First-principles data

LiZrRhGe in F-43m; LMBJ (remark: doubtful); conduction-band effective mass 4.59 m0
HfBC in P63/mmc, no. 194; DFT (r2SCAN); theoretical density 11.85 g/cc; mean nearest-neighbour distance 1.975 Å; unit-cell parameter a 2.929 Å; unit cell dimension c 7.594 Å; avg. NN distance at the Hf site (12 neighbors) 2.543 Å
Hf3Co in P4/mmm, no. 123; DFT (PBEsol); wavenumber of the lowest-lying optical phonon at the Brillouin zone centre (negative if imaginary) 72.28 cm⁻¹
KAlSe2 in I4/mcm, no. 140; DD-r2SCANH; calculated direct band gap 4.803 eV
Zr3C2Si in P63/mmc; hybrid DFT (HSE06); average volume per atom 15.0 Å³/atom
MnVCo6Si4 in C2/m, no. 12; DFT (PBEsol); calculated VBM–CBM gap 0.00 eV
hexagonal CdS; hybrid DFT (HSE06); calculated VBM–CBM gap 2.18 eV; vs expt.: band gap = 2.58 eV (at 1.3 K)
CuAl3P2Se2 in P-4m2; DFT (PBEsol); average volume per atom 20.9 Å³/atom